According to HSE06 hybrid DFT, monoclinic PbNiAg2O4 (P2/m, No. 10) (remark: not the ground state) has a magnetization M of 0.2 μB/atom.
According to r2SCAN meta-GGA, tetragonal PtPd2Co2 (I4mm, No. 107) (keeping the Co2Pd2Ni lattice) has a magnetization M of 0.9 μB/atom.
At the mTASK level, FeNi2Ga (P4/mmm) (at 5 GPa) shows a magnetization M of 0.9 μB/atom. As measured, FeNi2Ga (orthorhombic martensite) at ambient pressure has a saturation moment per atom of 0.792 μB (5 K).
According to AM05, FeSbO4 (I41md) has a magnetization M of 0.0 μB/atom.
According to r2SCAN meta-GGA, tetragonal AlNi4Nd2Si3 (P-4m2, No. 115) has a magnetization M of 0.7 μB/atom.
At the r2SCAN meta-GGA level, hexagonal Co6BGa2 (P-62m, No. 189) shows a magnetization M of 1.0 μB/atom.
At the WC level, tetragonal NiMn2Si (I4/mmm, No. 139) shows a magnetization M of 0.8 μB/atom.
At the DFT (PBEsol) level, tetragonal Co6CrY (P4/mmm, No. 123) (remark: doubtful) shows a magnetization M of 0.5 μB/atom.
According to DFT (PBEsol), tetragonal Mn2YbGe2 (I4/mmm, No. 139) (remark: not the ground state; 4f moments left out) has a magnetization M of 0.8 μB/atom.
According to r2SCAN meta-GGA, hexagonal AlMnLa3S7 (P63, No. 173) (AFM stacking of FM (0001) layers) has a magnetization M of 0.0 μB/atom.
At the PBEsol+U level, NpF3 (P63/m) shows a magnetization M of 1.0 μB/atom.
According to r2SCAN meta-GGA, tetragonal strontium iron molybdate (Sr2FeMoO6) (P4/mmm, No. 123) (P4/mmm ordering, 67% unlike pairs) (remark: doubtful) has a magnetization M of 0.4 μB/atom. Experimentally, Sr2FeMoO6 (I4/m) has a saturation moment per atom of 0.3 μB (magnetization).
At the DFT (PBEsol) level, FeRh3Ni3 (I4mm) (on the lattice of FeCo3Ni3) shows a magnetization M of 0.4 μB/atom.
At the DFT-LDA level, triclinic C10H24Cu2N4O8 (P-1, No. 2) (P = 8 GPa) (remark: not the ground state) shows a magnetization M of 0.0 μB/atom.
At the DFT-LDA level, tetragonal potassium trifluorocobaltate(II) (KCoF3) (P4/mmm, No. 123) (+1.5% uniaxial deformation along [001], cell otherwise fixed) shows a magnetization M of 0.0 μB/atom.
At the SOGGA level, tetragonal Ni4CoY2Si3 (P-4m2, No. 115) (uniaxial strain ∥ [100]: +1%) shows a magnetization M of 0.2 μB/atom.
At the r²SCAN+rVV10 level, tetragonal NiPt2Co3Pd2 (I-4m2, No. 119) shows a magnetization M of 1.1 μB/atom.
According to r2SCAN meta-GGA, rhombohedral NiTa8C4S8 (R-3m, No. 166) has a magnetization M of 0.1 μB/atom.
According to r2SCAN meta-GGA, cubic Al4Cu7CoMn4 (P-43m, No. 215) has a magnetization M of 1.0 μB/atom.
At the r2SCAN meta-GGA level, tetragonal CuUAs2 (P4/nmm, No. 129) (+0.5% isotropic strain within the (001) plane) shows a magnetization M of 0.6 μB/atom. Experimentally, unstrained CuUAs2 (P4/nmm) has a saturation moment per atom of 0.3175 μB (single crystal, magnetisation).
At the rVV10 level, monoclinic C2CuN2Se2 (C2/m, No. 12) (P = 2 GPa) (remark: doubtful) shows a magnetization M of 0.0 μB/atom.
At the HSE12s level, hexagonal Co3W (P-6m2, No. 187) shows a magnetization M of 1.6 μB/atom.
At the r2SCAN meta-GGA level, monoclinic Co2Fe3Pd2 (Cm, No. 8) (keeping the Mn2Fe3Co2 lattice) shows a magnetization M of 1.9 μB/atom.
According to r2SCAN meta-GGA, SrMg2NiF8 (P2/m) (spins 120° spiral) has a magnetization M of 0.0 μB/atom.